Calculated properties

crystal & symmetry & system & method & volume [Å³/atom] & experiment \\
\hline
Al2V5C3 & R-3m, no. 166 & - & GGA-PBEsol & 11.1 & - \\
Y4SnSiS2 & I-4m2 & - & SevenNet-0 (machine-learned potential) & 24.4 & - \\
Zn2Hg2CdTe5 & R3m, no. 160 & - & vdW-DF2 & 37.2 & - \\
GaCoMoC & P63mc, no. 186 & - & PET-OMat-S (machine-learned potential) & 12.1 & - \\
NiPdCoFe & P2/m, no. 10 & (001) biaxial strain, ε = +0.5% & EAM (force field) & 12.3 & - \\
silicon & Pm-3m, no. 221 & initial space group: Pm-3m & rev-vdW-DF2 & 16.3 & Si (Fd-3m): volume 20.02 Å³/atom (300 K, diffraction) \\
Ge7Si6C3 & R3m, no. 160 & external pressure of 6 GPa & MACE-MPA-0 (machine-learned potential) & 16.8 & - \\
Co4Rh & I4/m & - & vdW-DF2 & 12.6 & - \\
Nb3Si5C8 & P3m1 & - & optPBE-vdW & 12.1 & - \\
Li2Pt2La4In7Mg & P1, no. 1 & (001) biaxial strain, ε = -1% & GGA-PBEsol & 23.1 & - \\
Zn4Ag5 & I4/mmm, no. 139 & - & PET-OMat-S (machine-learned potential) & 16.6 & - \\
URhIn & P-62m & - & N12 & 20.6 & - \\